DFT results

| Formula | Space group | Case | Functional | Remark | Result | measured |
|---|---|---|---|---|---|---|
| EuGe2-type barium disilicide | - | [11-20]–[0001] shear strain: +4.5% | PBE+D3 | doubtful | ⟨v_F⟩ 5.783 10⁵ m/s | - |
| trigonal MoTiN2 | P-3m1, No. 164 | fixed ZrMoN2 cell | PBEsol+SOC | - | ⟨v_F⟩ 3.216 10⁵ m/s | - |
| TaNbP2 | P3m1 | - | r²SCAN | - | ⟨v_F⟩ 2.021 10⁵ m/s | - |
| trigonal SiAl2 | P-3m1, No. 164 | fixed GaAl2 cell | LDA | doubtful | ⟨v_F⟩ 12.27 10⁵ m/s | - |
| trigonal AlCoAg2 | P3m1, No. 156 | under 2.5 GPa | LAK | doubtful | ⟨v_F⟩ 5.949 10⁵ m/s | - |
| tetragonal Co2TaNb | P4/mmm, No. 123 | - | WC | - | ⟨v_F⟩ 2.583 10⁵ m/s; maximum atom-resolved spin moment 1.371 Bohr magnetons | - |
| MoAg | Cmmm | +2% uniaxial strain along [001] | LAK | doubtful | ⟨v_F⟩ 5.338 10⁵ m/s | - |
| trigonal AlBNSb | P3m1, No. 156 | - | revTPSS | doubtful | ⟨v_F⟩ 9.263 10⁵ m/s | - |
| cubic SiGe | Fm-3m, No. 225 | fixed SiSn cell | revPBE | doubtful | ⟨v_F⟩ 13.03 10⁵ m/s | - |
| tetragonal CdSiSb2 | P4/mmm, No. 123 | fixed ZnSiSb2 cell | PBE | doubtful | ⟨v_F⟩ 9.294 10⁵ m/s | - |
| tetragonal AlFeCo2 | P4/mmm, No. 123 | - | PBEsol | - | ⟨v_F⟩ 4.421 10⁵ m/s; maximum atom-resolved spin moment 2.757 Bohr magnetons | CoFe0.5Al0.5 (Pm-3m): ordered moment 2.68 μB (film, 10 nm, for Fe, 300 K, XMCD sum rules) |
| tetragonal AlGa3 | I4/mmm, No. 139 | under 16 GPa | r2SCAN+rVV10 | doubtful | ⟨v_F⟩ 15.65 10⁵ m/s | - |
| orthorhombic Ag3Co | Pmm2, No. 25 | ε_[100] = -1.5%, uniaxial | PW91 | doubtful | ⟨v_F⟩ 2.748 10⁵ m/s | - |
| orthorhombic NiCoPtFe | Pmmm, No. 47 | - | PBE | - | ⟨v_F⟩ 3.578 10⁵ m/s; spin polarisation in the vicinity of the Fermi level -49.60 %; maximum atom-resolved spin moment 2.917 Bohr magnetons | - |
| TiCo2Be | Fm-3m | +2.25% biaxial strain in the (110) plane | PBE | - | ⟨v_F⟩ 3.214 10⁵ m/s | - |
| MoSiC2 | P3m1 | +2% biaxial strain in the (10-10) plane | WC | - | ⟨v_F⟩ 3.449 10⁵ m/s | - |